DFT results

When strontium zincate in No. 123 is calculated with RPA@r2SCAN (remark: doubtful: it includes the strain energy of another functional's geometry), the energy of formation is -2.19 eV/atom.
We ran WC on intermetallic AuSn in No. 65 and found that its energy of formation is -0.07 eV/atom. As measured, AuSn (nickel arsenide structure, P63/mmc) has a formation enthalpy of -31 kJ/mol.
We ran r2SCAN on the silver indium tin antimonide Ag4In3Sn2Sb in No. 156 and found that its energy of formation is 0.04 eV/atom.
We ran PET-OMat-S+D3(BJ) (machine-learned potential) on the potassium strontium mercury antimonide KSrHgSb in No. 215 and found that its energy of formation is -0.67 eV/atom.
When YScAl6 in P4/mmm is calculated with PBEsol, the energy of formation is -0.46 eV/atom.
We ran SevenNet-l3i5 (machine-learned potential) on the iron cobalt sulfide FeCo2S4 in No. 12 and found that its energy of formation is -0.42 eV/atom.
When intermetallic Ti3VRh4 in No. 139 is calculated with PBEsol, the energy of formation is -0.63 eV/atom.
We ran r2SCAN on PbCdSSe in No. 8 (remark: doubtful: it includes the strain energy of another functional's geometry) and found that its energy of formation is -0.64 eV/atom.
We ran MS-B86bl on copper zinc tin sulphide in No. 40 (remark: doubtful: it includes the strain energy of another functional's geometry) and found that its energy of formation is -0.27 eV/atom. In the lab, Cu2ZnSnS4 (I-4) shows a formation enthalpy of -468 kJ/mol (at 298 K, by reaction calorimetry from simple sulphides).
We ran r2SCAN+rVV10 on Ge3H12AlN in No. 160 and found that its energy of formation is 0.06 eV/atom.
When Y3Ta2N5O2 in No. 139 is calculated with MACE-MPA-0 (machine-learned potential), the energy of formation is -1.89 eV/atom.
We ran GAM on the magnesium aluminum silicide Mg2AlSi2 in No. 71 (remark: doubtful: it relaxed to a cell whose proportions differ from the given one's by over 8%) and found that its energy of formation is 0.27 eV/atom.